Task: estimate the MACE-MPA-0 (machine-learned potential) result for MoW2N3 (space group Amm2) (under biaxial strain of +1.5% in the (010) plane).
Answer: average volume per atom 10.0 Å^3/atom

Q: What does DFT-PBE give for Al2LuLaO6 (space group I-42m) (under uniaxial strain of +1.2% in the [001] direction)?
A: The average volume per atom is 10.6 Å^3/atom.

Q: What does AM05 give for AgMo (space group P4/mmm) (under biaxial strain of +2.4% in the (001) plane)?
A: The average volume per atom is 16.1 Å^3/atom.

Q: What does SevenNet-0 (machine-learned potential) give for HgPbCs2Br6 (space group P4/mmm) (under 6 GPa pressure)?
A: The average volume per atom is 33.3 Å^3/atom.

Q: What does PET-OMat-S (machine-learned potential) give for KCl?
A: The average volume per atom is 32.5 Å^3/atom.
Experimentally, it has a volume of 30.94 Å³/atom (diffraction).

Q: What does DFT-PBEsol give for W2Ta (space group Fmmm) (under uniaxial strain of -2.4% in the [001] direction)?
A: The average volume per atom is 16.1 Å^3/atom.

Task: estimate the MACE-MPA-0+D3(BJ) (machine-learned potential) result for LuScO3 (space group R32).
Answer: average volume per atom 12.5 Å^3/atom

Q: What does DFT-r2SCAN give for Al2CuNi3 (space group P-6m2)?
A: The average volume per atom is 11.6 Å^3/atom.

Task: estimate the LDA+U result for cubic TiPbO3 (relaxed from Pmmm).
Answer: average volume per atom 12.0 Å^3/atom
In the lab, TiPbO3 (P4mm) shows a volume of 12.67 Å³/atom (158 K, diffraction).

Task: estimate the DFT-PBEsol result for AlGaIn2P4 (space group R3m).
Answer: average volume per atom 22.8 Å^3/atom

Q: What does DFT-PBE give for CsCdBr3 (space group P63/mmc) (-1% uniaxial strain along [11-20])?
A: The average volume per atom is 37.1 Å^3/atom.
When unstrained CsCdBr3 (P63mc) is measured, the volume is 34.87 Å³/atom (293 K, diffraction).

Q: What does DFT-PBE give for Sr2HfTiO6 (space group I4/m) (+1% uniaxial strain along [110])?
A: The average volume per atom is 13.1 Å^3/atom.

Task: estimate the MACE-MPA-0 (machine-learned potential) result for InSbO2Te2 (space group Cmmm).
Answer: average volume per atom 23.5 Å^3/atom

Q: What does MACE-MPA-0 (machine-learned potential) give for C49 TiSi2 (space group Cmcm) (under uniaxial strain of -1% in the [010] direction)?
A: The average volume per atom is 14.2 Å^3/atom.
In experiments on unstrained TiSi2 (Fddd), the volume is 14.14 Å³/atom (diffraction).

Task: estimate the DFT-PBEsol result for Sn2GeSe3 (space group P-3m1).
Answer: average volume per atom 25.5 Å^3/atom

Q: What does DFT-PBE give for RuV2TaCN3 (space group P3m1)?
A: The average volume per atom is 9.7 Å^3/atom.

Task: estimate the DFT-PBE result for LaAgO2 (space group P-6m2) (-4.5% biaxial strain in the (0001) plane).
Answer: average volume per atom 17.3 Å^3/atom

Task: estimate the PET-OMat-S (machine-learned potential) result for Mo5TaN6 (space group C2/m) (under 6 GPa pressure).
Answer: average volume per atom 10.0 Å^3/atom

Q: What does MACE-MPA-0+D3(BJ) (machine-learned potential) give for MoW3Se5Te3 (space group Pm)?
A: The average volume per atom is 22.1 Å^3/atom.

Q: What does DFT-PBE give for Pt?
A: The average volume per atom is 15.6 Å^3/atom.
Measurements on it find a volume of 15.08 Å³/atom (diffraction).

Q: What does DFT-PBEsol give for cubic perovskite PbKBr3?
A: The average volume per atom is 40.2 Å^3/atom.

Task: estimate the DFT-PBEsol result for ordered Ta5Ge2.5Si0.5 (space group Fmm2) (under biaxial strain of -1.2% in the (001) plane).
Answer: average volume per atom 15.9 Å^3/atom

Task: estimate the DFT (LDA) result for 2H-WSe2.
Answer: average volume per atom 19.5 Å^3/atom
When it is measured, the volume is 20.15 Å³/atom (diffraction).

Task: estimate the PBEsol+D3(BJ)+U result for stannite Cu2ZnGeS4 (space group I-42m).
Answer: average volume per atom 17.4 Å^3/atom

Q: What does MACE-MPA-0 (machine-learned potential) give for W3C (space group Pnma) (under biaxial strain of -1.6% in the (010) plane)?
A: The average volume per atom is 13.0 Å^3/atom.

Task: estimate the DFT (LDA) result for ordered Ge0.75Sn0.25 (space group P-4m2) (under biaxial strain of +1% in the (100) plane).
Answer: average volume per atom 25.7 Å^3/atom

Q: What does SevenNet-0 (machine-learned potential) give for CrMo3N4 (space group C2/m)?
A: The average volume per atom is 9.8 Å^3/atom.

Q: What does DFT-PBE give for ordered SrTe0.75Se0.25 (space group Pm-3m)?
A: The average volume per atom is 36.3 Å^3/atom.

Task: estimate the DFT-PBEsol result for AlBN2 (space group P3m1) (at 2 GPa).
Answer: average volume per atom 8.2 Å^3/atom

Task: estimate the DFT (LDA) result for Zr2CN (space group P4/mmm).
Answer: average volume per atom 12.0 Å^3/atom

Q: What does DFT-PBE give for TaNbN2 (space group P-6m2) (+1% biaxial strain in the (11-20) plane)?
A: The average volume per atom is 10.9 Å^3/atom.

Task: estimate the DFT-PBEsol result for rock-salt GeC (space group Fm-3m) (-1.5% biaxial strain in the (001) plane).
Answer: average volume per atom 10.1 Å^3/atom